Crystal	Space group	System	Functional	Calculated band gap E_g [eV]	observed
ordered W0.5Mo0.5Se2	P-6m2	+1.2% isotropic strain within the (0001) plane	r²SCANh	1.32	W0.5Mo0.5Se2 (monolayer, P63/mmc): optical gap = 1.65 eV (monolayer, 12 K, photoluminescence)
CdHgZn2S4	P3m1	-	DFT (PBE)	0.84	-